formula & space group & case & method & result & measured \\
\hline
orthorhombic antimony trisulfide & - & - & HSE06+D3 & calculated E$_{g}$^dir 2.006 eV & smallest direct gap 1.72 eV (single crystal, optical absorption) \\
C$_{4}$H$_{3}$N$_{3}$ & Pc & +1.5% strain applied along the [001] axis & rVV10 & volume per atom 10.4 Å^3/atom & unstrained C4H3N3 (Pc): volume 10.74 Å³/atom (158 K, diffraction) \\